{"formula": "one Ta interstitial in carbon-doped oxide (SiCOH) with one in four bridges being CH₂", "case": "cell average, taking the minimum-energy configuration from each cell", "xc": "HSE06 on r2SCAN geometries", "remark": "not checked against measurements; the glass is a bond-switching model", "(+3/+2) thermodynamic transition level above the valence band edge [eV]": 0.70, "(+2/+1) thermodynamic transition level above the valence band edge [eV]": 1.46, "(+1/0) thermodynamic transition level above the valence band edge [eV]": 3.24}
{"formula": "product-side complex on the gas-phase ligand-exchange pathway from WH₂(O)F₂ + AlH₃ to WH₃(O)F + AlH₂F", "case": "calculated as a singlet", "xc": "PW6B95-D3(BJ)//ωB97X-D3(BJ) (ωB97X-V for some structures)", "remark": "not checked against measurements", "H(298 K) − ΣH(free reactants, 298 K) [kJ mol⁻¹]": -241.0}
{"formula": "amorphous gallium-zinc oxide (5:1 Ga:Zn)", "case": "Ga atom (bonded to 4 O; to 5 O without the defect; 2.38 Å from the defect) at an O vacancy (charge +2; the missing O was bonded to 3 Ga; nearest metals Ga at 2.2 Å, Ga at 2.3 Å, Ga at 2.4 Å, Ga at 2.9 Å and Ga at 3.3 Å)", "xc": "HSE06 on r2SCAN geometries", "remark": "such values missed their lab check; a learned potential made the glass", "⁷¹Ga QCC (C_Q) [MHz]": 15.6}
{"formula": "TiSi₂", "sg": "Cmcm", "xc": "DFT (r2SCAN)", "incompressibility [GPa]": 139, "experiment": "TiSi2 (Fddd): bulk modulus = 148.9 GPa (single crystal, Hill average of Nakamura's measured elastic constants)"}